Simulation summary

DFT-PBEsol run on MnFe2Pd3 (P4/mmm, No. 123), with the lattice vectors of MnFe2Co3 finished: density of states within about 0.2 eV of the Fermi level = 1.245 states/eV per atom, spin polarisation near the Fermi level = -61.56 %, largest spin moment on one atom = 3.437 μB
rev-vdW-DF2 run on YAsTe (P4/nmm, No. 129), pressurized to 1.5 GPa finished: density of states within about 0.2 eV of the Fermi level = 0.348 states/eV per atom
DFT-PBEsol run on nickel monoboride (P63/mmc, No. 194) finished: density of states within about 0.2 eV of the Fermi level = 0.606 states/eV per atom, mean Fermi velocity = 3.552 10⁵ m/s, Drude plasma energy (mean over directions) = 6.062 eV, Drude plasma energy (in the basal plane) = 6.165 eV, Drude plasma energy (along c) = 5.852 eV, resistivity times mean free path, ρλ (mean over directions) = 7.117 10⁻¹⁶ Ω m²
DFT (LDA) run on CuFeSb (P4/nmm, No. 129) finished: density of states within about 0.2 eV of the Fermi level = 0.616 states/eV per atom, spin polarisation near the Fermi level = -21.65 %, largest spin moment on one atom = 2.234 μB; vs experimental value: ordered moment = 1.5 μB (for Fe, neutron powder diffraction)